Computed values

Compound	Space group	Case	Theory	Maximum local spin moment [μ_B]	experimental value
rhombohedral Bi2FeScO6	R3	-	PBE	3.951	-
MgFeO2	Pmmm	+1% biaxial strain in the (001) plane, other dimensions held	PBEsol	3.381	-
rhombohedral ScBiFe2O6	R3	-	PBEsol	3.901	-
trigonal GdLaO3	P3m1	-	PBEsol	6.779	-
Zn3CoBr8	-	sheet	revTPSS	2.514	-
Gd2Cu2Pb	P4/mbm	-	PBE+U	6.980	-
orthorhombic CePtSn	Pnma	-	PBEsol	0.261	ordered moment 0.84 μB (single crystal, for Ce, 2 K, neutron diffraction)
hexagonal RbVBr3	P63/mmc	-	LDA (VWN)	2.558	ordered moment 1.53 μB (for V, neutron diffraction)